Computed values

| formula | symmetry | system | measured | functional | volume per atom [Å³ per atom] |
|---|---|---|---|---|---|
| In₂Li₃ | R3̄m | - | volume 19.18 Å³/atom (diffraction) | PBE | 19.4 |
| Na | Im-3m | - | volume 39.49 Å³/atom (293 K, diffraction) | r2SCAN | 37.7 |
| antifluorite Li₂Te | Fm3̄m | - | volume 22.93 Å³/atom (diffraction) | PBE | 23.1 |
| YSeH | P6̄m2 | - | - | optB86b-vdW | 16.4 |
| YNaSe₂ | R3̄m | -0.8% (0001) biaxial strain | - | revPBE | 26.6 |
| TaN | P6₃/mmc | - | volume 9.89 Å³/atom (diffraction) | PET-OMAD-S (machine-learned potential) | 10.4 |
| Ti₂CS | P6₃/mmc | +2% (0001) biaxial strain | unstrained Ti2CS (P63/mmc): volume 12.49 Å³/atom (diffraction) | r2SCAN | 12.8 |
| ZnMgSSe | Pmm2 | +2.4% (010) biaxial strain | - | PBEsol | 23.0 |
| Sc3PbS4 | Pm-3m | - | - | PBEsol | 19.4 |
| HfTaC2 | P4/nmm | - | - | r2SCAN | 11.7 |
| Cd₂CaSb₂ | P3̄m1 | - | volume 28.44 Å³/atom (diffraction) | PET-OMAD-S (machine-learned potential) | 27.8 |
| MgTe | Fm-3m | - | MgTe (P63mc): volume 33.00 Å³/atom (diffraction) | PBE | 26.7 |